DFT results

| crystal | symmetry | case | measured | method | remark | result |
|---|---|---|---|---|---|---|
| cubic palladium ditelluride (PdTe2) | Pa-3 | P_{Te}, on 1 of 16 sublattice sites | - | SevenNet-0 (machine-learned potential) | doubtful: it includes the strain energy of another functional's geometry | energy of substitution 0.31 eV |
| orthorhombic TaNi3 | Pmmn | - | volume 12.22 Å³/atom (diffraction) | DFT-PBEsol | - | average volume per atom 11.9 Å^3/atom |
| hexagonal Zr4AlPb(11-20) surface | P-6m2 | 10.0 Å thick | - | DFT-PBE | - | electronic DOS in a window of about ±0.2 eV centered on the Fermi energy 0.936 states/eV per atom |
| tetragonal CaMnZn2(1 0 0) surface | P4/nmm | 4.0 Å thick | - | DFT-PBEsol | - | net magnetic moment μ 0.82 μ_B/atom |
| TiIrSi2 | Pmc21 | (010) surface, 9.3 Å film | - | DFT-PBE | - | electronic DOS in a window of about ±0.2 eV centered on the Fermi energy 0.692 states/eV per atom |
| tetragonal ZnCdO2 | P-4m2 | Al_{Cd}, on 1 of 8 sublattice sites | - | DFT-PBEsol | - | lattice parameter along the a axis 3.370 Å; length of lattice vector c 4.769 Å; mean dopant-site bond length (CN = 4) 1.807 Å; relative change in mean atomic volume -2.503 % |
| hexagonal K2Be2AsP | P-6m2 | Te_{As}, on 1 of 4 sublattice sites | - | DFT-HSE06 | - | theoretical largest energy gap near the Fermi level 1.593 eV; theoretical E_LUMO − E_HOMO 0.000 eV |
| Cu2Sb-type manganese aluminum germanide | - | Mg_{Mn}, Mg doping level: 25% | - | DFT-PBE | - | electronic DOS in a window of about ±0.4 eV centered on the Fermi energy 0.488 states/eV per atom; spin polarization ratio near the Fermi energy -17.96 %; net spin magnetisation per cell 5.827 μ_B; maximum atom-resolved spin moment 2.138 μ_B |
| trigonal Sn2Ge3Si7 | P3m1 | Bi_{Sn} (next to 4 Si), on 1 of 6 sublattice sites | - | DFT-r2SCAN | - | lattice parameter along the a axis 4.002 Å; length of lattice vector c 19.98 Å; mean dopant-site bond length (CN = 4) 2.658 Å; relative change in mean atomic volume 0.714 % |
| monoclinic Sb4Se3Te3 | C2/m | - | - | PET-OMat-S (machine-learned potential) | - | bulk elastic modulus 14 GPa |
| galaxite (manganese aluminate) | - | V_{Mn}^{0}, 56-atom supercell, referenced to the pure elements | - | LAK | doubtful: it includes the strain energy of another functional's geometry | energy of formation 5.51 eV |
| TaNbC2 | P-6m2 | neutral B interstitial, 48-atom cell | - | DFT-r2SCAN | - | electronic DOS in a window of about ±0.4 eV centered on the Fermi energy 0.355 states/eV per atom |
| WZ aluminum arsenide | - | Ge_{Al}, on 1 of 18 sublattice sites | - | DFT (LDA) | doubtful: it includes the strain energy of another functional's geometry | energy of substitution 1.64 eV |
| vanadium aluminum carbide MAX phase | - | Ga_{Al}, on 1 of 8 sublattice sites | - | optB88-vdW | - | electronic DOS in a window of about ±0.4 eV centered on the Fermi energy 0.567 states/eV per atom |
| rhombohedral HfSiC2 | R3m | V_{C}^{0} (next to 3 Hf and 1 Si), calculated in a cell of 28 atoms | - | PBE0@PBE | - | theoretical E_LUMO − E_HOMO 1.264 eV |
| rhombohedral SnGeSTe(11-20) surface | R3m | 8.2 Å thick | - | DFT (LDA) | - | theoretical bandgap 0.64 eV |
| trigonal W2S3Se | P3m1 | P_{S} (site 2 of 3), on 1 of 12 sublattice sites | - | rev-vdW-DF2 | - | lattice parameter along the a axis 3.213 Å; length of lattice vector c 12.41 Å; mean dopant-site bond length (CN = 3) 2.414 Å; relative change in mean atomic volume -0.570 % |
| monoclinic Ni2AuAg(0 1 0) surface | C2/m | 4.2 Å thick | - | DFT (LDA) | - | vacuum work function 4.86 eV |
| tetragonal Ge4Si | I-4m2 | Bi_{Si}, on 1 of 6 sublattice sites | - | DFT (LDA) | doubtful: it includes the strain energy of another functional's geometry | energy of substitution 1.27 eV |
| cubic Rb2KScH6 | Fm-3m | - | - | DFT-PBEsol | doubtful: it includes the strain energy of another functional's geometry | formation energy -0.29 eV per atom |
| InAl5N6 | R3 | neutral Al vacancy (site 1 of 3), 24-atom cell | - | DFT (LDA) | - | theoretical largest energy gap near the Fermi level 2.005 eV; theoretical E_LUMO − E_HOMO 0.000 eV |
| rhombohedral GaAlAsBi | R3m | - | - | PET-OMAD-S (machine-learned potential) | - | formation energy -0.05 eV per atom |
| tetragonal CuSnO2 | P4mm | - | - | DFT (LDA) | - | average volume per atom 14.9 Å^3/atom |
| rock salt cadmium oxide | - | - | volume 12.95 Å³/atom (diffraction) | DFT-PBEsol | - | average volume per atom 13.0 Å^3/atom |
| rhombohedral Sb2SSeTe | R3m | - | - | PBE+D3(BJ) | - | theoretical direct gap Eg,dir 0.482 eV |
| tetragonal Pb4SnS4Se(1 0 0) surface | I4mm | 8.5 Å thick | - | DFT-PBE | - | ⟨dNN⟩ 2.755 Å; slab thickness d between the centres of the outermost atoms 7.128 Å; smallest interatomic separation 2.644 Å |
| hexagonal lithium phosphide | - | As_{P}, 1-in-18 doping, with +2% equibiaxial strain parallel to (0001) | - | DFT-PBEsol | - | lattice parameter along the a axis 4.314 Å; length of lattice vector c 7.509 Å; mean dopant-site bond length (CN = 11) 2.686 Å; relative change in mean atomic volume 0.172 % |
| trigonal Sc2GaN3(10-10) surface | P-3m1 | 8.1 Å thick | - | DFT-PBE | - | electron affinity χ 3.38 eV |
| body-centered cubic molybdenum(1 1 1) surface | - | 6.3 Å thick | work function 4.4 eV (single crystal, (111) face, thermionic emission) | DFT-PBEsol | - | vacuum work function 4.01 eV |
| WSeTe | P63mc | sheet, 1 layer | - | r2SCAN+rVV10 | - | theoretical bandgap 1.39 eV |
| rhombohedral GeSb2SeTe3 | R3m | - | - | rev-vdW-DF2 | - | formation energy -0.16 eV per atom |
| AuCu3-type YSn3 | - | Y_{Sn}^{0}, 32-atom supercell, Y-rich conditions | - | DFT-PBE | doubtful: it includes the strain energy of another functional's geometry | energy of formation -1.21 eV |